Computed values

r2SCAN+rVV10 predicts that a (001) slab of FeSbSe (P2_1/c) (spin-unpolarized) has a surface energy of 1.3 J/m2.

r2SCAN predicts that scandium aluminum oxide (Sc3AlO) (Pm-3m) has a formation energy of -1.6 eV/atom.

Boltzmann equation in r2SCAN gives cadmium aluminum tin antimonide (CdAl2SnSb4) (I-4) (temperature: 300) a mean lattice thermal conductivity at 300 K by the Boltzmann equation in r2SCAN of 10.89 W/(m K), a lattice thermal conductivity in its worst direction at 300 K by the Boltzmann equation in r2SCAN of 10.05 W/(m K), a ratio of the best direction's lattice thermal conductivity to the worst's at 300 K by the Boltzmann equation in r2SCAN of 1.13, a mean width of the phonons, as a share of their frequency, at 300 K by the Boltzmann equation in r2SCAN of 0.69 % and a share of the lattice thermal conductivity that is tunnelling between modes at 300 K by the Boltzmann equation in r2SCAN of 0.45 %.

r2SCAN gives rhombohedral perovskite potassium metaniobate a largest coupling of a longitudinal thickness vibration of 56.2 %, a largest longitudinal piezoelectric stress coefficient of 7.37 C/m², a largest transverse coefficient e31,f of a clamped film of 14.82 C/m², a largest longitudinal piezoelectric voltage coefficient of 114.0 mV m/N, a largest harvesting figure e31,f²/ε of 135.9 GPa and a hydrostatic piezoelectric coefficient of 21.5 pC/N.

r2SCAN predicts that lithium calcium hydride (Li2CaH4) (Pnma) has a formation energy of -0.5 eV/atom.

r2SCAN gives hafnium dioxide (Pbca) a volume of 12 Å³/atom. As measured, it has a volume of 11.04 Å³/atom (diffraction).

r2SCAN+rVV10 predicts that ordered W0.5Mo0.5Te2 (P-6m2) has a formation energy of -0.2 eV/atom.

r2SCAN predicts that a (011) slab of tin tungsten oxide (SnW2O8) (P2/c) has a surface energy of 0.5 J/m2.

MPB, on r2SCAN with the gap of HSE06 predicts that aluminium orthoborate (P2_1/c) has a shortest wavelength at which a waveguide's dispersion is anomalous of 455 nm.

r2SCAN gives a (11-20) slab of tungsten monoboride (P-6m2) a work function of 4.1 eV.

Boltzmann equation in r2SCAN predicts that vaterite lutetium orthoborate (C2/c) (temperature: 300) has a mean width of the phonons, as a share of their frequency, in r2SCAN at 300 K of 2.6 %.

r2SCAN+rVV10 gives Li2SiS3 (Cmc21) a magnetic moment of 0.0 μB/atom.

HSE06 predicts that yttrium magnesium aluminum carbide (YMg5Al9C10) (P1) has a calculated least direct gap of 2.20 eV, a calculated band gap with spin-orbit coupling of 2.17 eV, a density of 3.22 g/cm³ and an energy above competing phases of 50 meV/atom.

r2SCAN predicts that SbB3O6 (C2) has a density of 3.76 g/cm³, an energy above competing phases of -26 meV/atom and a cohesive energy of 6.10 eV/atom.

the Bethe-Salpeter equation (on r2SCAN's bands) gives rubidium erbium chloride (Rb2ErCl5) (Pnma) a binding energy of the lowest singlet exciton by the Bethe-Salpeter equation of 1.479 eV, a height of the lowest singlet exciton above the lowest triplet of 218.6 meV, a separation of the lowest singlet from the first that isn't dark of 6 meV and a height of the first bright exciton above the lowest singlet of 338 meV.

G0W0 with spin-orbit coupling gives Ruddlesden-Popper dibarium stannate a calculated band gap of 4.8 eV.